crystal, space group, method, remark, volume [A^3/atom], experiment
RuSnPb7, "P-6, hexagonal", HISS, -, 27.5, -
Zr2N2O, "I4/mmm, tetragonal", PBEsol, -, 17.5, -
1T-PdS2, P-3m1, HSE06+D3(BJ), -, 16.1, PdS2 (Pbca): volume = 18.99 Å³/atom (diffraction)
NiCu2Zn3, "P4/mmm, tetragonal", LDA, -, 11.5, -
AlGa2Si3P3, "Cm, monoclinic", HSE06, -, 20.4, -
CeCd3, "I4/mmm, tetragonal", PBEsol, -, 22.9, -
Pb8Se3Te2S3, P2/m, PBEsol, -, 28.8, -
Hg4SeS3, Cm, PBEsol, -, 26.2, -
PbGe4, "Imm2, orthorhombic", PET-OMAD-S (machine-learned potential), -, 26.1, -
Ni8CuAu, "C2/m, monoclinic", HSE06, doubtful: the cell isn't fully relaxed, 12.2, -
Ca2AuGa, Fm-3m, r²SCAN, -, 23.8, -
Rh2Pt3, I4/mmm, PBEsol, -, 14.4, -
SrAgGa6, "P4/mmm, tetragonal", r2SCAN+SOC, -, 20.2, -
RbO4Br, Pnma, PBEsol, -, 18.3, -
La6PtMg2, "P-62m, hexagonal", PBEsol, -, 30.2, -
BaSe2, "C2/c, monoclinic", LDA, -, 30.9, volume = 33.10 Å³/atom (diffraction)